| formula | space group | system | functional | result | experiment |
|---|---|---|---|---|---|
| B1 NaF | - | - | DFT-PBEsol | shear modulus (Hill average) 32.03 GPa; Young's modulus (Hill average) 79.08 GPa; elastic constant C11 105.0 GPa; elastic constant C12 21.86 GPa; elastic constant C44 26.88 GPa | shear modulus = 30.7 GPa, Young's modulus = 76 GPa, C11 = 97 GPa, C12 = 22.9 GPa (4.2 K), C44 = 28.1 GPa (295 K) |
| YPb3S4 | Pm-3m | - | PET-OMAD-S (machine-learned potential) | shear modulus (Hill average) 20.88 GPa; Young's modulus (Hill average) 56.34 GPa; highest zone-centre vibration of the computed cell 172.6 cm⁻¹; energy of mixing from YS and PbS in the Fm-3m structure 68.94 meV/atom; Poisson's ratio (Hill average) 0.349; longitudinal speed of sound in a polycrystal 3.553 km/s | - |
| Sr4SeS3 | Pm-3m | - | PET-OMAD-S (machine-learned potential) | shear modulus (Hill average) 30.76 GPa; Young's modulus (Hill average) 76.13 GPa; highest zone-centre vibration of the computed cell 196.6 cm⁻¹; energy of mixing from SrS and SrSe in the Fm-3m structure 10.34 meV/atom; Poisson's ratio (Hill average) 0.237; longitudinal speed of sound in a polycrystal 4.738 km/s | - |
| SnPbTe2 | P4/mmm | - | DFT-PBE | shear modulus (Hill average) 25.72 GPa; Young's modulus (Hill average) 63.74 GPa; highest zone-centre vibration of the computed cell 81.31 cm⁻¹; energy of mixing from PbTe and SnTe in the Fm-3m structure 5.973 meV/atom; Poisson's ratio (Hill average) 0.239; longitudinal speed of sound in a polycrystal 3.256 km/s | - |
| hexagonal diamond Sn | P6_3/mmc | - | DFT-PBEsol | shear modulus (Hill average) 22.75 GPa; Young's modulus (Hill average) 57.89 GPa; elastic constant C11 75.73 GPa; elastic constant C12 29.76 GPa; elastic constant C13 20.48 GPa; elastic constant C33 88.25 GPa | Sn (tetragonal, I41/amd): shear modulus = 18.4 GPa, Young's modulus = 54.3 GPa (polycrystal) |
| antifluorite Li2Se | - | - | DFT-PBEsol | shear modulus (Hill average) 26.87 GPa; Young's modulus (Hill average) 64.30 GPa; elastic constant C11 68.31 GPa; elastic constant C12 18.85 GPa; elastic constant C44 28.39 GPa; highest zone-centre vibration of the computed cell 461.2 cm⁻¹ | - |
| ordered BaTe0.5S0.5 | P4/mmm | - | DFT-PBEsol | shear modulus (Hill average) 21.04 GPa; Young's modulus (Hill average) 53.14 GPa; highest zone-centre vibration of the computed cell 135.1 cm⁻¹; energy of mixing from BaS and BaTe in the Fm-3m structure 89.55 meV/atom; Poisson's ratio (Hill average) 0.263; longitudinal speed of sound in a polycrystal 3.670 km/s | - |
| LuN | Fm-3m | - | PET-OMAD-S (machine-learned potential) | shear modulus (Hill average) 142.2 GPa; Young's modulus (Hill average) 326.1 GPa; elastic constant C11 336.2 GPa; elastic constant C12 62.72 GPa; elastic constant C44 145.9 GPa; Poisson's ratio (Hill average) 0.147 | - |
| CuScO2 | R-3m | in the CuGaO2 lattice | DFT (LDA) | shear modulus (Hill average) 33.85 GPa; Young's modulus (Hill average) 97.04 GPa; elastic constant C11 317.4 GPa; elastic constant C12 149.7 GPa; elastic constant C13 189.9 GPa | - |
| alpha-LiAlO2 | R-3m | shear strain of +1.12% between the [0001] and [1-100] directions | DFT-PBEsol | shear modulus (Hill average) 107.2 GPa; Young's modulus (Hill average) 258.9 GPa; energy relative to the unstrained cell 0.206 meV/atom; shear stress 0.734 GPa; Poisson's ratio (Hill average) 0.208 | - |
| Cs3RbBr4 | Pm-3m | - | PET-OMAD-S (machine-learned potential) | shear modulus (Hill average) 5.87 GPa; Young's modulus (Hill average) 15.21 GPa; highest zone-centre vibration of the computed cell 80.95 cm⁻¹; energy of mixing from RbBr and CsBr in the Fm-3m structure 6.129 meV/atom; Poisson's ratio (Hill average) 0.296; longitudinal speed of sound in a polycrystal 2.340 km/s | - |
| wurtzite MgSe | P6_3mc | - | PET-OMAD-S (machine-learned potential) | shear modulus (Hill average) 11.25 GPa; Young's modulus (Hill average) 31.34 GPa; elastic constant C11 66.30 GPa; elastic constant C12 47.54 GPa; elastic constant C13 35.42 GPa; elastic constant C33 70.10 GPa | - |
| In2GaPSb2 | I-4m2 | - | PET-OMAD-S (machine-learned potential) | shear modulus (Hill average) 24.64 GPa; Young's modulus (Hill average) 63.50 GPa; elastic constant C11 89.43 GPa; elastic constant C12 21.63 GPa; elastic constant C13 39.17 GPa; elastic constant C33 72.05 GPa | - |
| NaCl-type SrO | - | at 3 gigapascals | PET-OMAD-S (machine-learned potential) | shear modulus (Hill average) 59.30 GPa; Young's modulus (Hill average) 148.2 GPa; elastic constant C11 200.9 GPa; elastic constant C12 47.72 GPa; elastic constant C44 49.93 GPa; Poisson's ratio (Hill average) 0.250 | SrO (Fm-3m) at ambient pressure: C11 = 168.2 GPa (single crystal, 240 K), C44 = 59.5 GPa (single crystal, 200 K), Poisson's ratio = 0.235 (isotropic average of measured elastic constants); SrO (cubic, Fm-3m) at ambient pressure: shear modulus = 59 GPa (polycrystal, 293 K), Young's modulus = 143 GPa (293 K, polycrystal average from single-crystal data), C12 = 43.5 GPa (single crystal, 300 K) |
| zinc-blende HgSe | - | - | DFT-PBEsol | shear modulus (Hill average) 14.46 GPa; Young's modulus (Hill average) 39.67 GPa; elastic constant C11 61.53 GPa; elastic constant C12 46.45 GPa; elastic constant C44 22.33 GPa; Poisson's ratio (Hill average) 0.372 | shear modulus = 14.8 GPa (isotropic average of measured elastic constants), C11 = 62.2 GPa (ultrasonic wave velocities), C12 = 43.1 GPa (single crystal, 298 K), C44 = 22.7 GPa (zinc blende, 292 K, ultrasound), Poisson's ratio = 0.361 (isotropic average of measured elastic constants) |
| Mg2Si | Fm-3m | - | DFT-PBE | shear modulus (Hill average) 45.62 GPa; Young's modulus (Hill average) 106.8 GPa; elastic constant C11 116.2 GPa; elastic constant C12 22.93 GPa; elastic constant C44 44.95 GPa | shear modulus = 47.6 GPa (Voigt average from measured stiffnesses), Young's modulus = 120 GPa (antifluorite), C11 = 121 GPa (300 K), C12 = 22 GPa, C44 = 46.4 GPa |